Benchmark for Ba3P6N8O6 (P-3)

Lattice constant a
- calculated, HSE06: 7.412 Å
- calculated, PBEsol: 7.409 Å
- experiment: 7.402 Å (297 K, diffraction)

Volume
- calculated, r2SCAN0: 12.95 Å³/atom
- calculated, MACE-MPA-0 (machine-learned potential): 13.36 Å³/atom
- calculated, HSE06: 13.15 Å³/atom
- calculated, PBEsol: 12.96 Å³/atom
- calculated, SevenNet-0 (machine-learned potential): 13.54 Å³/atom
- calculated, r²SCAN: 13.13 Å³/atom
- calculated, r2SCAN+rVV10: 12.93 Å³/atom
- experiment: 13.03 Å³/atom (297 K, diffraction)

Lattice constant c
- calculated, HSE06: 6.359 Å
- calculated, PBEsol: 6.318 Å
- experiment: 6.314 Å (297 K, diffraction)